| compound | space group | system | measured | method | remark | result |
|---|---|---|---|---|---|---|
| rhombohedral Co3PdSi4 | R3, #146 | - | - | DFT-PBE | - | formation energy -0.49 eV per atom |
| MnTiO3-I | - | -1% strain applied along the [0001] axis | - | SCAN | - | net magnetic moment 0.00 μB per atom |
| trigonal HfZr2S6 | P-3m1, #164 | - | - | MACE-MPA-0 (machine-learned potential) | without LO-TO splitting | highest zone-center phonon frequency 328 cm⁻¹ |
| cubic ZrSiO4 | F-43m, #216 | biaxially strained by -0.5% in the (110) plane | unstrained ZrSiO4 (I41/amd): volume = 10.99 Å³/atom (diffraction) | rigid-ion Morse (force field) | - | volume 24.3 Å³ per atom |
| monoclinic ordered Al0.125In0.125Ga0.75P0.25As0.75 | Cm, #8 | shear strain of +0.75% between the [100] and [010] directions | - | DFT (LDA) | - | energy relative to the unstrained cell 0.185 meV/atom; shear stress 0.353 GPa |
| trigonal Cu2MgHfO4 | P-3m1, #164 | - | - | DFT-PBEsol | - | volume 12.7 Å³ per atom |
| orthorhombic ordered TiGa0.5Al0.5 | Cmmm, #65 | biaxially strained by -1.5% in the (100) plane | - | DFT (LDA) | - | density of states within about 0.2 eV of the Fermi level 0.846 states/eV per atom; mean Fermi velocity 3.193 10⁵ m/s |
| kieserite-type MgH2SeO5 | - | +3% strain applied along the [010] axis | - | PET-OMat-S (machine-learned potential) | - | volume 11.4 Å³ per atom |
| monoclinic TiIrSi2 | P21/m, #11 | +1.5% strain applied along the [001] axis | - | DFT-PBEsol | - | lattice constant a 4.628 Å; lattice constant b 3.967 Å; lattice constant c 6.197 Å; density 8.774 g/cm³; mean distance to the nearest neighbour 2.427 Å; shortest distance from Ti to its first shell of neighbours 2.433 Å |
| trigonal ordered Mg0.25Zn0.75O | P3m1, #156 | biaxially strained by -1.5% in the (0001) plane | - | DFT-r2SCAN | - | mean electron effective mass 0.24 electron masses |
| cubic Al4AsN3 | P-43m, #215 | - | - | DFT-PBEsol | doubtful: the k-mesh, or the interpolation on it, may be too coarse | Vickers hardness (empirical estimate) 3.386 GPa; longitudinal speed of sound in a polycrystal 6.338 km/s; transverse speed of sound in a polycrystal 2.503 km/s; elastic Debye temperature 358.8 K |
| cubic ScPdZnAl | F-43m, #216 | - | - | DFT-PBE | - | formation energy -0.65 eV per atom |
| tetragonal ordered AuAl1.25Ga0.75 | P-42m, #111 | P-42m-type order, 42% pairs of dissimilar atoms | - | MACE-MPA-0 (machine-learned potential) | - | formation energy -0.36 eV per atom |
| tetragonal SmCa | P4/mmm, #123 | - | - | PET-OMat-S (machine-learned potential) | - | volume 36.7 Å³ per atom |
| monoclinic ordered Mg0.5Hg0.5Te5 | C2/m, #12 | - | - | DFT-PBE | - | formation energy -0.03 eV per atom |
| Li2AsPS6 | Cm | +3% biaxial strain in the (100) plane, other dimensions held | - | DFT-r2SCAN | - | mean distance to the nearest neighbour 2.168 Å; shortest distance from As to its first shell of neighbours 2.103 Å; longest distance from As to its first shell of neighbours 2.266 Å |
| InGaP2 | Cm | -0.5% biaxial strain in the (001) plane | - | DFT-PBEsol | - | volume 22.5 Å³ per atom |
| tetragonal ordered Sc0.25Ga0.25Al0.5N | P-42m, #111 | - | - | DFT-PBEsol | - | bulk modulus 180 GPa |
| HfSSe | - | two-dimensional (2D) nanosheet | - | vdW-DF2 | - | electron affinity 5.29 eV |
| orthorhombic ordered Mn2In0.5Al0.5B2 | Cmmm, #65 | ferromagnetic order | - | DFT-PBEsol | - | volume 9.6 Å³ per atom |
| CuPt-ordered In0.5Al0.5P | - | - | In0.5Al0.5P (alloy, F-43m): smallest direct gap = 2.69 eV (film, 5 K) | GW (G0W0 from PBE) | - | theoretical smallest direct gap 2.151 eV |
| tetragonal PbCaZr2O6 | P4/mmm, #123 | - | - | MACE-MPA-0 (machine-learned potential) | without LO-TO splitting | highest zone-center phonon frequency 774 cm⁻¹ |
| hexagonal La2LuCr3O9 | P63cm, #185 | - | - | PBE+U | - | volume 13.7 Å³ per atom |
| rutile-type IrO2 | - | +2% strain applied along the [001] axis | unstrained IrO2 (rutile, P42/mnm): a = 4.49, c = 3.14 Å; unstrained IrO2 (tetragonal, P42/mnm): density = 11.7 g/cm³ (298 K) | DFT-r2SCAN | - | lattice constant a 4.459 Å; lattice constant c 3.225 Å; density 11.61 g/cm³; mean distance to the nearest neighbour 1.958 Å; shortest distance from Ir to its first shell of neighbours 1.958 Å; longest distance from Ir to its first shell of neighbours 2.007 Å |